Computed values

Lu5SbTeO12 (space group P1, triclinic) / SOGGA11 (remark: doubtful: it includes the strain energy of another functional's geometry) / heat of formation: -2.32 eV atom⁻¹
Pt3Al (space group P4/mbm) / PET-OMat-S (machine-learned potential) / heat of formation: -0.70 eV atom⁻¹ [expt.: formation enthalpy -280 kJ/mol, or -0.7255 eV/atom (quoted from the de Boer 1988 and Pretorius 1991 compilations)]